Within r²SCAN, the Co-Ga compound Co4Ga (No. 87) (-1.2% isotropic strain within the (001) plane) (remark: doubtful) is found to have a volume per atom of 11.3 A^3/atom.
Within N12, Pb6SSe4Te (No. 156) (-2.4% isotropic strain within the (0001) plane) is found to have a volume per atom of 28.6 A^3/atom.
Ni3AgCuGa3 (Pmm2) was studied in GGA-PBEsol, where its volume per atom equals 12.9 A^3/atom.
Within HSE, lanthanum scandium aluminum oxide (La2ScAlO6) (No. 148) is found to have a volume per atom of 12.0 A^3/atom.
Within TM, Hf2Zr3N4 (P-3m1) (at 3 GPa) is found to have a volume per atom of 12.9 A^3/atom.
Within MACE-MPA-0 (machine-learned potential), yttrium silicide (YSi3) (No. 139) is found to have a volume per atom of 17.7 A^3/atom.
the Co-Pd-Ni compound Co4PdNi (No. 38) was studied in EAM (force field), where its volume per atom equals 11.8 A^3/atom.
Within GGA-PBEsol, the Ir-Co-Al compound Ir2CoAl2 (No. 139) is found to have a volume per atom of 13.4 A^3/atom.
Within GFN1-xTB (tight binding), Ga5N4Sb (No. 160) (+0.5% isotropic strain within the (0001) plane) is found to have a volume per atom of 15.0 A^3/atom.
Within r²SCAN+rVV10, HfPt2 (I4/mmm) is found to have a volume per atom of 17.0 A^3/atom.
Within GGA-PBEsol, the Y-Lu-Au-In compound YLuAu2In4 (No. 38) is found to have a volume per atom of 22.1 A^3/atom.
Experimentally, Ag (Fm-3m) has a volume of 16.87 Å³/atom (diffraction). Within EAM (force field), body-centered cubic Ag is found to have a volume per atom of 17.2 A^3/atom.